Calculated properties

[AM05] ZrSi3O8 (space group Fmm2), +3% biaxial strain in the (100) plane: volume per atom = 21.4 Å³ per atom
[PET-MAD-S 1.6 (machine-learned potential)] GeSi7 (space group P-4m2, tetragonal), -1% biaxial strain parallel to (001): lowest Γ-point phonon frequency excluding acoustic modes (imaginary reported as negative) = 108.1 1/cm
[DFT-LDA] RbAu (space group Pm-3m, cubic), lattice parameters set to CsAu values: polycrystalline longitudinal elastic wave velocity v_l = 1.815 km/s, speed of sound (shear waves, polycrystal) = 1.058 km/s, Debye temperature from elastic wave velocities = 109.2 K
[GW (G₀W₀@PBEsol)] cubic BaZrO3 (space group Pm-3m): calculated electronic band gap = 4.66 eV; vs experiment: band gap = 4.97 eV (powder, 295 K, diffuse reflectance)
[DFT (PBE)] YPb3 (space group Pm-3m, cubic): volume per atom = 29.7 Å³ per atom; vs experiment: volume = 28.05 Å³/atom (diffraction)
[r2SCAN meta-GGA] gamma-Si3N4, +0.75% biaxial strain parallel to (001) (remark: doubtful): m_h* (harmonic average over directions) = 0.757 mₑ
[PBE+D3] Mg2TlAlCl8 (space group Cmmm, orthorhombic) (remark: doubtful): m_h* (harmonic average over directions) = 0.843 mₑ
[BLYP] Ba2TiSnO6 (space group P4/mmm, tetragonal), +1% biaxial strain parallel to (001): volume per atom = 14.7 Å³ per atom
[r2SCAN+rVV10] alpha-PbO (space group P4/nmm) (remark: without LO-TO splitting): highest phonon wavenumber at q = 0 (without LO–TO splitting) = 441 1/cm
[rVV10] ZrSi3C2Ge2 (space group P3m1, trigonal): formation energy = 0.16 eV atom⁻¹
[PBE+D4] Na2S (space group P63/mmc, hexagonal): volume per atom = 20.0 Å³ per atom; vs experiment: Na2S (Fm-3m): volume = 23.39 Å³/atom (diffraction)
[DFT (PBEsol)] In2GaAlN4 (space group P3m1, trigonal), P3m1 atomic arrangement with 10% mixed pairs: volume per atom = 13.2 Å³ per atom
[rVV10] WMoS4 (space group P-3m1): density = 6.081 g/cm³, ⟨d_NN⟩ = 2.438 Å, lattice parameter a = 3.214 Å, unit-cell parameter c = 24.91 Å, mean distance d_avg of the 3 nearest atoms from the S site = 2.438 Å
[r2SCAN+rVV10] WReSe4 (space group P-6m2): magnetization M = 0.15 μB per atom
[HSE06 hybrid DFT] CuCrS2 (space group R3m, rhombohedral), +2% biaxial strain parallel to (0001): max. atomic spin moment m_s = 3.082 Bohr magnetons; vs experiment: unstrained CuCrS2 (R3m): ordered moment = 2.37 μB (for Cr, by neutron diffraction)
[RPBE+D3(BJ)] AlB3Sb4 (space group P-43m, cubic), strained +2.25% in shear between [001] and [110] (remark: doubtful: it includes the strain energy of another functional's geometry): E(ε) − E(0) = 1.737 meV/atom